When rock salt tin arsenide (at 4.5 GPa) is calculated with optB88-vdW, the N(E) within ~0.2 eV of EF is 0.327 states/eV per atom and the avg. Fermi velocity vF is 14.47 10⁵ m/s.
As measured, TaC (Fm-3m) at ambient pressure has a plasma energy of 7.9 eV (fit to optical phase data). We ran r2SCAN meta-GGA on cubic tantalum monocarbide (at 16 GPa) and found that its N(E) within ~0.2 eV of EF is 0.289 states/eV per atom, its avg. Fermi velocity vF is 10.33 10⁵ m/s, its Drude ħω_p (rms average over x, y and z) is 8.691 eV and its orientationally averaged ρλ figure of merit is 6.805 10⁻¹⁶ Ω m².
We ran LDA (VWN) on CuIr in P-3m1 (on the lattice of RuIr) and found that its N(E) within ~0.2 eV of EF is 0.901 states/eV per atom and its avg. Fermi velocity vF is 3.958 10⁵ m/s.
When Ga3Ni2 in P-3m1 (+1% isotropic strain within the (0001) plane) is calculated with DFT (PBEsol), the N(E) within ~0.2 eV of EF is 0.289 states/eV per atom, the Drude ħω_p (rms average over x, y and z) is 5.422 eV, the unscreened plasma energy in the basal plane is 5.800 eV, the free-carrier plasma energy in the c direction is 4.573 eV, the orientationally averaged ρλ figure of merit is 13.02 10⁻¹⁶ Ω m² and the in-plane ρλ product is 11.53 10⁻¹⁶ Ω m².
When NaIn in Fd-3m (+2.4% biaxial strain in the (001) plane, other dimensions held) is calculated with r2SCAN meta-GGA, the N(E) within ~0.2 eV of EF is 0.178 states/eV per atom, the avg. Fermi velocity vF is 7.467 10⁵ m/s, the strain energy is 5.273 meV per atom and the ⟨σ∥⟩ (tension positive) is 1.339 GPa.
When AlCu2Mo in F-43m (at the lattice parameters of NiCu2Al) is calculated with DFT (PBE), the N(E) within ~0.2 eV of EF is 1.022 states/eV per atom and the avg. Fermi velocity vF is 2.102 10⁵ m/s.
When CSi2 in P3m1 is calculated with DFT (PBE), the N(E) within ~0.2 eV of EF is 0.181 states/eV per atom.
We ran r²SCAN+SOC on AgRu3 in P4/mmm and found that its N(E) within ~0.2 eV of EF is 1.220 states/eV per atom.
We ran DFT (PBE) on TiWN2 in P-6m2 and found that its N(E) within ~0.2 eV of EF is 0.213 states/eV per atom and its avg. Fermi velocity vF is 2.369 10⁵ m/s.
We ran DFT (PBE) on Nb2VCN2 in P-6m2 and found that its N(E) within ~0.2 eV of EF is 0.432 states/eV per atom.
We ran WC on Rh2LaB2C in I4/mmm and found that its N(E) within ~0.2 eV of EF is 0.384 states/eV per atom.
When CaCu5-type LaCu5 in P6/mmm is calculated with r2SCAN meta-GGA, the N(E) within ~0.2 eV of EF is 0.639 states/eV per atom.